DFT-PBEsol predicts that InAlN₂ in P3m1 has a calculated direct gap Eg,dir of 0.932 eV. In the lab, Al0.5In0.5N (alloy, wurtzite, P63mc) shows an optical gap of 2.56 eV (film, sputtered on sapphire, degenerate n-type 10^20-10^21 cm-3, Burstein-Moss shifted).
GW (G0W0@LDA) predicts that CsCl-type CsI has a calculated direct gap Eg,dir of 5.673 eV. When it is measured, the band gap is 6.14 eV (9 K, three-photon spectroscopy).
DFT-PBEsol gives KNaI₂ in R3̄m (biaxially strained by +3% in the (0001) plane, cell otherwise fixed) a calculated direct gap Eg,dir of 3.517 eV.
MS2 predicts that cubic PbTiO₃ (at 6 gigapascals) has a calculated direct gap Eg,dir of 1.812 eV.
r²SCAN+SOC gives ThIn4C4 in I4/m a calculated direct gap Eg,dir of 0.855 eV.
HSE06@PBE gives SiC in P6₃mc a calculated direct gap Eg,dir of 4.136 eV. Experiment gives SiC (cubic, F-43m) a smallest direct gap of 6.0 eV (300 K).
DFT-r2SCAN gives HfGe5N8 in R-3m a calculated direct gap Eg,dir of 1.553 eV.
DFT (LDA) predicts that Cu₄TiS₄ in I4̄2m (at 10 gigapascals) has a calculated direct gap Eg,dir of 1.754 eV.
DFT-PBEsol gives GeSiO₄ in Cmmm a calculated direct gap Eg,dir of 3.040 eV.
DFT-r2SCAN gives BaSrTi₂O₆ in Cm ([100], [010] shear strain component = +3%) a calculated direct gap Eg,dir of 2.739 eV. Experiment gives BaSrTi2O6 (alloy, Pm-3m) a smallest direct gap of 3.96 eV (film, optical transmittance).
LAK gives Ga₅PAs₄ in I4̄m2 a calculated direct gap Eg,dir of 1.269 eV. In the lab, GaP0.2As0.8 (alloy, F-43m) shows a band gap of 1.67 eV (polycrystal, 1e+17 carriers per cm³, 300 K, direct, electroreflectance).
HSE03 gives Pb₃STe₂ in I4/mmm (-1.6% equibiaxial strain in (001)) a calculated direct gap Eg,dir of 0.443 eV.
mBJ predicts that farringtonite (Mg₃P₂O₈) has a calculated direct gap Eg,dir of 8.102 eV.
DFT-HSE06 predicts that SrPbY₄O₈ in Amm2 has a calculated direct gap Eg,dir of 4.335 eV.
GW (G0W0@LDA) predicts that CsBa₂PCl₂ in P6̄m2 has a calculated direct gap Eg,dir of 2.339 eV.
WC gives TiSnSi2O8 in P3 (at 4.5 GPa) a calculated direct gap Eg,dir of 3.723 eV.